First-principles data

The (11-20) surface of Ga3As2Sb (P3m1) (8.3 Å film) was studied in HSEsol, where its VBM depth below vacuum equals 5.26 eV.
A 2D form of rhombohedral InSbSeTe₂ (#160) (N = 2 layers) was studied in vdW-DF-C09, where its calculated electronic band gap equals 0.16 eV.
Within PBE, monoclinic Nb₂ZrSrO₈ (#5) is found to have a cell parameter a of 7.140 angstrom, a unit-cell parameter b of 11.19 angstrom, a unit-cell parameter c of 5.119 angstrom, a density of 5.381 g/cm3, an average nearest-neighbour interatomic distance of 1.958 angstrom and an average distance from Sr to its 8 nearest neighbors of 2.499 angstrom.
A neutral Si-on-Co antisite (next to 6 Co, 3 Ge and 4 Si) in Co2GeSi (P21) (32-atom cell, from the pure elements) was studied in PBEsol, where its defect formation energy equals 3.23 eV.
Within PBEsol, Ga2Al2GeO8 (C2/m) is found to have a B0 of 169 GPa.
Within PBE, orthorhombic Mo₂W₃Nb₂ (#42) is found to have an electronic DOS in a window of about ±0.4 eV centered on the Fermi energy of 0.585 states/eV per atom.
A (110) film of CdO (about 14 Å thick) was studied in PBE+D2, where its calculated lowest direct band-gap energy E_dir equals 0.300 eV.
A tin dopant on an aluminum site (Sn_Al) (site 2 of 5) in trigonal Al₁₀TiNb (#149) (substituted fraction x = 1/30) was studied in PBEsol, where its ΔE_sub equals 0.39 eV.
cubic In₃La (111) (#221) (slab thickness = 5.4 Å) was studied in PET-OMAD-S (machine-learned potential), where its surface energy equals 0.69 J m-2.
A (110) slab of zircon-type calcium chromate(VI) (slab thickness = 7.8 Å) was studied in PBE (remark: doubtful), where its EA equals 5.25 eV.
monoclinic Ga₈P₆AsSb (#8) was studied in MACE-MPA-0 (machine-learned potential), where its volume per atom equals 22.2 Å³ per atom.
Within PBE, cubic Si₄Ge₃C (#215) is found to have a density of 3.851 g/cm3, an average nearest-neighbour interatomic distance of 2.164 angstrom, a cell parameter a of 5.284 angstrom, an average distance from Ge to its 4 nearest neighbors of 2.386 angstrom and an average distance from C to its 4 nearest neighbors of 2.031 angstrom.
orthorhombic WNb₂CN₂ (010) (#38) (slab thickness = 4.4 Å) was studied in PBE, where its work function Φ equals 4.10 eV.
Within PBE+D3, an arsenic dopant on a nitrogen site (As_N) in wurtzite aluminium nitride (#186) (substituted fraction x = 1/18) (remark: doubtful: it includes the strain energy of another functional's geometry) is found to have a ΔE_sub of 5.09 eV.
A nitrogen dopant on a carbon site (N_C) (site 2 of 3) in 6H-carborundum (substituted fraction x = 1/24) was studied in rSCAN (remark: doubtful), where its total magnetic moment per cell equals 0.161 μ_B and its largest local spin magnetic moment μ_spin equals 0.009 μ_B.
rhombohedral Hg₂AsI (112̄0) (#160) (slab thickness = 6.7 Å) was studied in LDA, where its calculated lowest direct band-gap energy E_dir equals 1.481 eV.
Within PW91, tetragonal TiZr₂HfN₄ (#123) is found to have an electronic DOS in a window of about ±0.4 eV centered on the Fermi energy of 0.399 states/eV per atom.
Within PBEsol, a sheet of In2Ga2TeSe3 (remark: doubtful) is found to have an EA of 4.08 eV.
The (0001) surface of alpha-Fe2O3 (R-3c) (8.8 Å film) was studied in PBEsol (remark: doubtful: two programs disagree under PBEsol), where its largest local spin magnetic moment μ_spin equals 2.973 μ_B.
Within PW91, trigonal Ga₂NP (112̄0) (#156) (slab thickness = 5.3 Å) (remark: doubtful: it includes the strain energy of another functional's geometry) is found to have a surface energy of 0.57 J m-2.
Within r²SCAN, Ge2BiSb3Te8 (Pm) (remark: doubtful: the gap is so narrow that the bands may be inverted) is found to have a directionally averaged hole effective mass (harmonic mean) of 0.202 m0.
monoclinic NbTaLi₂O₆ (#5) was studied in LAK, where its directionally averaged hole effective mass (harmonic mean) equals 1.610 m0.
Within PBEsol, a neutral vacancy on the aluminum sublattice (V_Al) (next to 8 Al, 2 Nb and 2 Ti) in monoclinic Al₆NbTi (#12) (24 atoms/cell) is found to have an average outward relaxation of the first-neighbor shell around the defect of -0.017 angstrom and a largest displacement of a host atom of 0.075 angstrom.
A zinc dopant on a magnesium site (Zn_Mg) in ilmenite-type magnesium metagermanate (substituted fraction x = 1/8) was studied in HSE06@PBE, where its calculated largest gap near EF equals 5.133 eV and its calculated occupied-unoccupied gap equals 5.133 eV. Experimentally, undoped MgGeO3 (Pbca) has an optical gap of 5.68 eV (polycrystal, 295 K, diffuse reflectance).
Within PBE, Cd substituting for Ga in GaAl3P3As (Pmm2) (1 in 4) is found to have a cell parameter a of 3.959 angstrom, a unit-cell parameter b of 3.926 angstrom, a unit-cell parameter c of 11.21 angstrom, an avg. dopant–NN distance (4 neighbors) of 2.550 angstrom and a relative change in volume per atom of 1.301 %.
trigonal AgCoAs₂ (#164) was studied in SevenNet-l3i5 (machine-learned potential), where its heat of formation equals -0.11 eV per atom.
Within r2SCAN+rVV10, monoclinic VScB₂ (010) (#11) (slab thickness = 9.2 Å) is found to have an electronic DOS in a window of about ±0.2 eV centered on the Fermi energy of 0.583 states/eV per atom.
Within PBE, monoclinic Hf₂ZrC₂N (#5) is found to have an electronic DOS in a window of about ±0.4 eV centered on the Fermi energy of 0.198 states/eV per atom and an enthalpy of mixing ΔH_mix from the Immm end members ZrHf₂N₃ and ZrHf₂C₃ of -61.74 meV/atom.
Within LDA, the (11-20) surface of TaNbC2 (R-3m) (7.8 Å film) is found to have an electronic DOS in a window of about ±0.2 eV centered on the Fermi energy of 0.530 states/eV per atom.
γ-zirconium monohydride was studied in r²SCAN, where its electronic DOS in a window of about ±0.4 eV centered on the Fermi energy equals 0.495 states/eV per atom.
monoclinic AlGa₃P₃As (010) (#8) (slab thickness = 7.9 Å) was studied in PBEsol, where its VBM depth below vacuum equals 5.34 eV.
A slab cut parallel to the (0001) plane of Ga₃Pt₂ (around 10 Å in thickness) was studied in PBEsol, where its work function Φ equals 4.30 eV.